- CsK4BaMg8Ga8(NO)F48·2H2O [P1]: r2SCAN volume per atom 13.8 Å3/atom
- Y$_2$MnNi$_2$ [Cmce]: r2SCAN volume per atom 18.9 Å3/atom
- LiBa6Ru2Nb8O30 [Amm2]: r2SCAN volume per atom 13.5 Å3/atom
- ZnB₄Sb₃ [P1]: r2SCAN+rVV10 volume per atom 18.0 Å3/atom
- SrCaMoTe$_4$ [P$\bar{1}$]: r2SCAN volume per atom 32.5 Å3/atom
- KP$_3$I$_4$ [P$\bar{1}$]: r2SCAN+rVV10 volume per atom 34.7 Å3/atom
- Ru$_3$Te$_5$ [Pmn2$_1$]: r2SCAN+rVV10 volume per atom 22.2 Å3/atom
- VCo3Pd2 [C2/m]: r2SCAN volume per atom 12.7 Å3/atom
- In [R$\bar{3}$m]: r2SCAN volume per atom 26.5 Å3/atom; vs lab value: In (I4/mmm): volume = 26.02 Å³/atom (diffraction)
- Fe4VSe5 [P21/c]: r2SCAN+rVV10 volume per atom 20.9 Å3/atom
- InZr$_2$SiN$_5$ [Pbcn]: r2SCAN volume per atom 12.6 Å3/atom
- ScPt$_4$Al [P4/mmm]: r2SCAN volume per atom 15.3 Å3/atom
- LaVF$_7$ [P2$_1$/c]: r2SCAN+U+rVV10 volume per atom 13.4 Å3/atom
- NiS2 [Pbca], no spin: r2SCAN+rVV10 volume per atom 16.1 Å3/atom; vs lab value: NiS2 (Pa-3): volume = 15.24 Å³/atom (135 K, diffraction)
- BiCu$_4$O$_3$ [P2$_1$/c]: r2SCAN+rVV10 volume per atom 13.2 Å3/atom
- CoGeMo$_2$Se$_6$ [P1]: r2SCAN+rVV10 volume per atom 21.5 Å3/atom
- Ge2MoS7 [C2]: r2SCAN+rVV10 volume per atom 22.7 Å3/atom
- Pa$_2$AlC$_2$ [I4/mmm]: r2SCAN volume per atom 16.4 Å3/atom
- AlF3 [R3m]: r2SCAN volume per atom 13.2 Å3/atom; vs lab value: AlF3 (R-3c): volume = 10.90 Å³/atom (diffraction)
- CrMo$_4$O$_{15}$ [Cm]: r2SCAN+rVV10 volume per atom 13.1 Å3/atom
- Sn$_2$VO$_3$(BO$_3$) [P$\bar{1}$]: r2SCAN+rVV10 volume per atom 11.8 Å3/atom
- ScGe3N5 [I4/m]: r2SCAN volume per atom 13.4 Å3/atom
- LaCo2F7 [P21]: r2SCAN+U volume per atom 12.8 Å3/atom
- Cu$_2$Ta$_2$Se$_5$ [P2]: r2SCAN+rVV10 volume per atom 22.6 Å3/atom